Calculated properties

With HSE06, we obtain for Mg11Al6Ti6O32 (space group C2/m, #12) a calculated E_g of 5.10 eV. Calculations on Zn4PoSe3 (space group I-42m, #121) with HSE06 yield a calculated E_g of 1.72 eV. With r2SCAN, we obtain for Li2Y3Au3 (space group P6_3/mcm, #193) a calculated E_g of 0.00 eV. When GeO2 (P3121) is measured, the band gap is 6.6 eV (hexagonal, quartz type). Calculations on alpha-quartz GeO2 (space group P3_121, #152) with LDA yield a calculated E_g of 3.49 eV. Calculations on Ti8Sn15TeO48 (space group Cm, #8) with HSE06 yield a calculated E_g of 2.16 eV. Calculations on Pt15RuS16 (space group I-4, #82) with r2SCAN yield a calculated E_g of 0.22 eV. In experiments on Ga0.5Al1.5O3 (alloy, R-3c), the band gap is 7.88 eV (film, XPS energy-loss onset). Calculations on ordered Ga0.5Al1.5O3 (space group Pc, #7) with HSE06 yield a calculated E_g of 6.26 eV. With HSE06, we obtain for CsRb2Ag3Sb2 (space group R-3m, #166) a calculated E_g of 1.67 eV. With an optimally tuned hybrid with spin-orbit coupling, we obtain for BaAcAgTe3 (space group Pnma, #62) a calculated E_g of 1.99 eV. Calculations on Ag16B15NO32 (space group P1, #1) with r2SCANh yield a calculated E_g of 1.75 eV. With HSE06, we obtain for Hf9TiSnO21 (space group P-1, #2) a calculated E_g of 2.69 eV. With HSE06, we obtain for CuInSiS4 (space group I-4) a calculated E_g of 2.87 eV. Calculations on CsPa3O2N4 (space group P2_1/c, #14) with HSE06 yield a calculated E_g of 2.49 eV. With r2SCAN+rVV10, we obtain for La2IrSi3 (space group P6/mmm, #191) a calculated E_g of 0.00 eV. Calculations on Zr2N2Te (space group P2_1/m, #11) with r2SCAN+D4 yield a calculated E_g of 1.18 eV. Calculations on NaMgPO4 (space group Pnma, #62) with r2SCAN yield a calculated E_g of 6.02 eV. Calculations on NaAgBeSiS4 (space group Pc) with HSE06 yield a calculated E_g of 4.04 eV. Calculations on Cs2CuVSe4 (space group Fddd, #70) with HSE06 yield a calculated E_g of 1.97 eV. Measurements on GeS2 (amorphous, glass) find an optical gap of 3.2 eV (approximate). With HSE06, we obtain for GeS2 (space group P-3, #147) a calculated E_g of 1.49 eV. Calculations on Na2Dy8Ge6O24(O2) (space group P-3, #147) with HSE06 (remark: 4f levels left out) yield a calculated E_g of 5.12 eV. With HSE06, we obtain for Zn7Si3O12Te (space group P-43n) a calculated E_g of 4.20 eV. With r2SCAN+rVV10, we obtain for Cs2PdO2 (space group I4/mmm, #139) a calculated E_g of 1.00 eV. In the lab, GaSb0.5As0.5 (alloy, F-43m) shows a band gap of 0.81 eV. Calculations on ordered GaSb0.5As0.5 (space group I-42d, #122) with DD-r2SCANH with spin-orbit coupling yield a calculated E_g of 0.88 eV. With r2SCANh, we obtain for RaCu16Hg7Ge8S32 (space group P-42m, #111) a calculated E_g of 0.93 eV. Calculations on PdPtS2 (space group P4_2/m, #84) with HSE06 yield a calculated E_g of 0.89 eV. With HSE06, we obtain for Tl4ZrS4 (space group P-42_1c, #114) a calculated E_g of 2.39 eV. With r2SCANh, we obtain for La2AlN3 (space group C2/c, #15) a calculated E_g of 2.62 eV. With HSE06, we obtain for Mn4Fe(OH)10F9·2H2O (space group P1, #1) a calculated E_g of 3.00 eV. With r2SCAN, we obtain for Mo2Os2Ir5Pt (space group C2/m, #12) a calculated E_g of 0.00 eV. In experiments on InN (phase not stated), the band gap is 0.7 eV (approximate, revised value). With r2SCAN, we obtain for InN (space group P4_2/mnm, #136) a calculated E_g of 0.13 eV. With r2SCAN, we obtain for BeZrTe (space group Cmcm, #63) a calculated E_g of 0.00 eV. Calculations on Tm5Ru2 (space group C2/c, #15) with r2SCAN (remark: 4f levels left out) yield a calculated E_g of 0.00 eV.